RPBE gives Tl6SI4 [No. 128] (remark: it relaxed far from the starting structure) a V/N of 49.9 Å3/atom. In experiments on it, the volume is 36.69 Å³/atom (293 K, diffraction). G0W0@HSE06 gives rhombohedral cesium germanium bromide [No. 160] (r2SCAN+rVV10 optimized structure) a calculated electronic band gap of 2.36 eV. LDA gives calcium gallate (CaGa2O4) [No. 33] a V/N of 12.4 Å3/atom. When it is measured, the volume is 12.69 Å³/atom (diffraction). DD-r2SCANH with spin-orbit coupling predicts that Cs2Sb [No. 62] (r2SCAN+rVV10 optimized structure) has a calculated Eg^dir of 1.26 eV. PBE predicts that YCu2 [No. 74] has a B0 of 81 GPa. revPBE+D3 predicts that chalcopyrite zinc silicon phosphide [No. 122] (remark: of the electrons alone, at long wavelengths) has a refractive index n of 3.21 and a birefringence magnitude of 0.0126. Measurements on it find a refractive index of 3.06 (at 900 nm, in the basal plane, 300 K) and a size of the birefringence of 0.007 (at 2066 nm, 300 K). vdW-DF-cx predicts that SrMn2As2 [P-3m1] has a lattice parameter along the a axis of 4.158 Å and a c-axis length of 7.186 Å. As measured, it has a = 4.29, c = 7.24 Å (trigonal, corrugated honeycomb Mn layers, single crystal, 5 K, single-crystal neutron diffraction). r2SCAN's gap plus its shift to 300 K, by r2SCAN's harmonic phonons, and in part a learned potential's expansion of a structure that it relaxed and DFT didn't gives γ-Ge3N4 [Fd-3m] (on the r2SCAN structure) a calculated electronic band gap of 2.34 eV. PBE gives paraelectric antimony sulfoiodide a calculated electronic band gap of 1.64 eV. When SbSI (Pnma) is measured, the optical gap is 1.95 eV (paraelectric, 300 K, optical absorption edge). LAK gives rock-salt barium selenide [No. 225] a B0 of 39 GPa. Experimentally, BaSe (Fm-3m) has a bulk modulus of 43.4 GPa. BLYP predicts that Nb4AlC3 MAX phase has a rigidity modulus μ of the isotropic aggregate of 132 GPa, an E_iso of 323 GPa, an isotropic Poisson's ratio of 0.225, an elastic modulus C11 of 386 GPa, an elastic modulus C12 of 111 GPa and an elastic modulus C13 of 116 GPa. In experiments on it, the shear modulus is 127 GPa (413 MAX phase), the Young's modulus is 306 GPa and the Poisson's ratio is 0.2 (413 MAX phase). B3LYP gives strontium gallate (SrGa2O4) [No. 14] a calculated electronic band gap of 5.10 eV. As measured, SrGa2O4 (phase not stated) has an optical gap of 4.7 eV (optical absorption). r²SCAN predicts that Heusler Ni2VSn [No. 225] has an energy of cohesion of 4.44 eV/atom. PBE gives 1T-HfTe2 [P-3m1] a lattice parameter along the a axis of 3.976 Å and a c-axis length of 7.220 Å. In experiments on it, a = 3.95, c = 6.69 Å (1T). r2SCAN0 predicts that Rb(H2SeO3)(HSeO3) [No. 19] has a lattice parameter along the a axis of 5.919 Å, a b of 6.267 Å and a c-axis length of 17.751 Å. Measurements on it find a = 5.919, b = 6.252, c = 17.951 Å (diffraction, on the paper's own axes). B3LYP predicts that silver iodate (AgIO3) [No. 29] (r2SCAN+rVV10 optimized structure) has a calculated electronic band gap of 4.16 eV. Measurements on it find a band gap of 3.4 eV (approximate value). optB86b-vdW predicts that TlAsS2 [P21/c] has a lattice parameter along the a axis of 6.100 Å, a b of 11.386 Å, a c-axis length of 12.312 Å and a beta of 104.64 deg. r2SCAN+D3 predicts that NdPO4 [P21/c] has an elastic modulus C33 of 214 GPa, an elastic modulus C44 of 58.7 GPa and an elastic modulus C66 of 55.5 GPa. PBEsol gives CsGdHgSe3 [No. 63] a site-resolved spin magnetic moment of Gd of 6.88 Bohr magnetons. G0W0@r2SCAN predicts that BGSe (BaGa4Se7) [No. 7] (r2SCAN+rVV10 optimized structure) has a calculated electronic band gap of 3.08 eV. Experiment gives it a band gap of 2.64 eV. r2SCAN+rVV10 gives rock-salt calcium selenide a V/N of 25.8 Å3/atom. RPBE predicts that mercuric sulfate (HgSO4) [No. 31] (remark: it relaxed far from the starting structure) has a V/N of 18.3 Å3/atom. Experimentally, it has a volume of 12.59 Å³/atom (diffraction). HSE06+D3 predicts that SiB6 [Pm-3m] (remark: D3 may have made this false; from a calculation that gave no moduli) has an elastic modulus C11 of 464 GPa, an elastic modulus C12 of 30.0 GPa, an elastic modulus C13 of 30.0 GPa, an elastic modulus C33 of 464 GPa, an elastic modulus C44 of -11.9 GPa and an elastic modulus C66 of -11.9 GPa. optB88-vdW gives Ce3Pd3Bi4 [No. 220] a site-resolved spin magnetic moment of Ce of 0.00 Bohr magnetons. HSE06 gives sillenite bismuth silicon oxide an elastic modulus C33 of 118 GPa, an elastic modulus C44 of 16.2 GPa and an elastic modulus C66 of 16.2 GPa. Experimentally, it has a C44 of 25 GPa (cubic, single crystal). RPBE gives antifluorite K2O [Fm-3m] a lattice parameter along the a axis of 6.645 Å. Measurements on it find a = 6.449 Å (antifluorite). r²SCAN gives wurtz-stannite Cu2CdSiS4 a calculated electronic band gap of 1.44 eV. Experiment gives it a band gap of 2.45 eV (wurtz-stannite, 300 K, indirect). vdW-DF2 gives Fe7C3 [Pnma] an E_f of 0.23 eV/atom. HSE06+D3 gives cubic perovskite cesium calcium chloride [No. 221] a calculated electronic band gap of 6.88 eV. r2SCAN+rVV10 gives Ba5In4Te4S7 [No. 44] an energy of cohesion of 4.23 eV/atom. PBE+D3 predicts that inverse spinel cobalt gallate [No. 74] (remark: D3 may have made this false) has an E_f of -1.53 eV/atom. PBE0 gives aluminum bromide (AlBr3) [No. 14] (remark: it relaxed far from the starting structure) an E_f of -1.26 eV/atom. Experimentally, it has a formation enthalpy of -511.3 kJ/mol (monoclinic, 298 K).